Simulation summary

trigonal CsAgZrF6 (space group P312, trigonal), Va_F^×, 54-atom cell by DD-r2SCANH (remark: doubtful) => calculated largest Eg near the Fermi energy 4.572 eV
monoclinic trihafnium tetranitride (space group C2/m, monoclinic), Zr_Hf (site 2 of 2), 1 in 12 by TPSSh => calculated largest Eg near the Fermi energy 1.633 eV, calculated electronic gap between occupied and empty levels 1.633 eV [measured: undoped Hf3N4 (I-43d): band gap 1.8 eV (at an unstated temperature, by x-ray absorption and emission)]
MnS (space group I-4m2), Fe substituting for Mn, 1 in 16 by HSE06 hybrid DFT (remark: doubtful) => calculated largest Eg near the Fermi energy 3.212 eV
cubic boron nitride (space group F-43m, cubic), Pb_B, 1 in 27 by HSE06 hybrid DFT => calculated largest Eg near the Fermi energy 3.866 eV, calculated electronic gap between occupied and empty levels 0.635 eV, M_tot per cell 1 Bohr magnetons, largest on-site spin moment 0.170 Bohr magnetons [measured: undoped BN (cubic (zincblende), F-43m): band gap 6.0 eV (indirect)]
Na2ZnSi2O6 (space group Fdd2), S substituting for O (site 2 of 3), 1 in 24 by HSE06 hybrid DFT => calculated largest Eg near the Fermi energy 5.018 eV, calculated electronic gap between occupied and empty levels 5.018 eV
monoclinic SrCaSn2Te4 (space group P2/m, monoclinic) by HSE06 hybrid DFT => calculated largest Eg near the Fermi energy 1.590 eV, calculated electronic gap between occupied and empty levels 1.590 eV
rhombohedral RbNbCl6 (space group R-3m, rhombohedral) by DFT-LDA => calculated largest Eg near the Fermi energy 1.795 eV, calculated electronic gap between occupied and empty levels 1.795 eV
monoclinic NaZr2VF11 (space group C2/m, monoclinic) by HSE12 => calculated largest Eg near the Fermi energy 3.905 eV, calculated electronic gap between occupied and empty levels 3.905 eV, largest on-site spin moment 2.468 Bohr magnetons
triclinic In4Ga4Se7Te (space group P1, triclinic), Cd_In (site 1 of 4), 1 in 8 by HSE06+D3(BJ) => calculated largest Eg near the Fermi energy 0.584 eV, calculated electronic gap between occupied and empty levels 0.000 eV
MgCu2SiSe4 (space group Pmn21), C substituting for Se (site 3 of 3), 1 in 16 by GGA-PBEsol => calculated largest Eg near the Fermi energy 1.007 eV, calculated electronic gap between occupied and empty levels 0.000 eV
triclinic MgSc2VO6 (space group P1, triclinic), Va_O^× (site 1 of 6), 30-atom cell by HSE06 hybrid DFT => calculated largest Eg near the Fermi energy 2.168 eV, calculated electronic gap between occupied and empty levels 2.168 eV, M_tot per cell 5 Bohr magnetons, largest on-site spin moment 1.605 Bohr magnetons
KYIn2Br6 (space group R3), neutral Y-on-In antisite (site 1 of 2), 30-atom cell by HSE06 hybrid DFT => calculated largest Eg near the Fermi energy 2.091 eV, calculated electronic gap between occupied and empty levels 0.061 eV, M_tot per cell 2 Bohr magnetons, largest on-site spin moment 0.458 Bohr magnetons